RhZn (Pm-3m, No. 221) by DFT (PBEsol) → atomic volume 13.2 Å3/atom
AlInS3 (C2/m, No. 12) by DFT (PBEsol) → atomic volume 20.5 Å3/atom
CdZn3O4 (Pm) by DFT (PBEsol) → atomic volume 12.9 Å3/atom
O6Si2Ti (C2, No. 5), +0.5% biaxial strain parallel to (100) by rigid-ion Morse (force field) → atomic volume 14.5 Å3/atom
AlGaN2 (P-6m2, No. 187) by PET-OMat-S (machine-learned potential) → atomic volume 10.7 Å3/atom
Co2RhRu (P4/mmm, No. 123) by PET-OMat-S (machine-learned potential) → atomic volume 12.3 Å3/atom
GeHfO8PbSi (P2, No. 3) by DFT (PBEsol) → atomic volume 10.6 Å3/atom
AgK5S3 (P-62m, No. 189), -1.5% biaxial strain parallel to (0001) by MACE-MPA-0 (machine-learned potential) → atomic volume 32.2 Å3/atom
CoNi3Si8 (Pmmm, No. 47), +0.75% biaxial strain parallel to (001) by r2SCAN meta-GGA → atomic volume 12.9 Å3/atom
CoRu (P63/mmc) by r2SCAN meta-GGA → atomic volume 12.5 Å3/atom
WTiO4 (Cmmm), -3% uniaxial strain along [100] by PET-OMAD-S (machine-learned potential) → atomic volume 10.5 Å3/atom
GaMo4Te8 (F-43m, No. 216) by PET-OMat-S (machine-learned potential) → atomic volume 25.5 Å3/atom
GaN2Sc (Imma, No. 74) by DFT (PBEsol) → atomic volume 10.4 Å3/atom
Ge3MoSi3W2 (I4mm, No. 107), -1% biaxial strain parallel to (001) by revTPSS → atomic volume 13.8 Å3/atom
Ge3N8Si3 (C2, No. 5) by MACE-MPA-0 (machine-learned potential) → atomic volume 10.7 Å3/atom
Co4NiRh (Cm, No. 8), +2% biaxial strain parallel to (001) by DFT (PBE) → atomic volume 11.8 Å3/atom
InGaS2 (P4/mmm) by RPBE → atomic volume 21.8 Å3/atom
Ge3SSe4Sn2 (Cm, No. 8), +0.5% biaxial strain parallel to (001) by DFT (PBEsol) → atomic volume 23.5 Å3/atom
Re7W (Pmmm, No. 47) by EAM (force field) → atomic volume 14.9 Å3/atom
HfGeO4 (P-4m2) by DFT (PBE) → atomic volume 10.9 Å3/atom; vs expt.: HfGeO4 (I41/a): volume 10.34 Å³/atom (diffraction)
CaCl2 (R-3m) by vdW-DF-C09 → atomic volume 26.2 Å3/atom; vs expt.: CaCl2 (Pnnm): volume 28.09 Å³/atom (diffraction)
SSeW (P-3m1, No. 164) by SevenNet-0+D3(BJ) (machine-learned potential) → atomic volume 18.8 Å3/atom
Nb2O5 (Pbam, No. 55) by DFT (PBE) → atomic volume 17.8 Å3/atom; vs expt.: Nb2O5 (C2/c): volume 11.91 Å³/atom (diffraction)
Fe2HfO6Sr (R32, No. 155) by r2SCAN meta-GGA → atomic volume 11.5 Å3/atom
F4Pb (I4/mmm, No. 139), under 4 GPa pressure by PBE+D3(BJ) → atomic volume 13.7 Å3/atom; vs expt.: F4Pb (I4/mmm) at ambient pressure: volume 14.48 Å³/atom (diffraction)
IK (P6_3/mmc, No. 194), under 1 GPa pressure by PBE+D3 → atomic volume 41.9 Å3/atom; vs expt.: IK (Fm-3m) at ambient pressure: volume 43.78 Å³/atom (diffraction)
Si2TiZr (Pmc2_1, No. 26), +1% strain applied along the [001] axis by PET-OMAD-S (machine-learned potential) → atomic volume 16.1 Å3/atom
MgO2Zn (R-3m, No. 166), -2% biaxial strain parallel to (0001) by CHGNet 0.3.0 (machine-learned potential) → atomic volume 9.6 Å3/atom
Se3W (Pm-3m, No. 221) by PET-MAD-S 1.6 (machine-learned potential) → atomic volume 29.2 Å3/atom
C3HfTa2 (C2/m, No. 12) by PET-OMAD-S (machine-learned potential) → atomic volume 11.3 Å3/atom
InGa4N5 (R3m), -3% biaxial strain in the (0001) plane by DFT (PBEsol) → atomic volume 11.8 Å3/atom
hexagonal Ni2Si, under 10 GPa pressure by revPBE → atomic volume 10.8 Å3/atom; vs expt.: Ni2Si (P63/mmc) at ambient pressure: volume 10.51 Å³/atom (diffraction)